{"formula": "In3Ga3TeSe5Cl6", "sg": "P-1", "xc": "HSE06 hybrid DFT", "calculated bandgap [eV]": 3.32}
{"formula": "Bi2Th2O6Se", "sg": "I4/mmm", "xc": "HSE06 hybrid DFT", "calculated bandgap [eV]": 0.95}
{"formula": "WFe2B3", "sg": "Cmcm", "xc": "r2SCAN meta-GGA", "calculated bandgap [eV]": 0.00}
{"formula": "ordered Mg0.5Cd0.5Sb", "sg": "P2_1/c", "xc": "HSE06 hybrid DFT", "calculated bandgap [eV]": 0.90}
{"formula": "CaAlTiN3", "sg": "Cc", "xc": "HSE06 hybrid DFT", "calculated bandgap [eV]": 3.88}
{"formula": "GeICl", "sg": "Pnma", "xc": "HSE06 hybrid DFT", "calculated bandgap [eV]": 3.27}
{"formula": "Zn2HfTiN4", "sg": "Pc", "xc": "DD-RSH-CAM with spin-orbit coupling", "calculated bandgap [eV]": 3.30}
{"formula": "KSnSb", "sg": "P63mc", "xc": "HSE06 hybrid DFT", "calculated bandgap [eV]": 0.70, "measured": "band gap 0.54 eV (powder, diffuse reflectance)"}
{"formula": "YBi5Ti3MoO18", "sg": "P1", "xc": "HSE06 hybrid DFT", "calculated bandgap [eV]": 2.89}
{"formula": "MnPtRh2O6", "sg": "R3", "xc": "r2SCAN+U", "calculated bandgap [eV]": 0.78}
{"formula": "Mg2CoB6", "sg": "Pmma", "xc": "DFT (PBEsol)", "calculated bandgap [eV]": 0.00}
{"formula": "Ga5P3Se3", "sg": "Pc", "xc": "HSE06 hybrid DFT", "calculated bandgap [eV]": 2.05}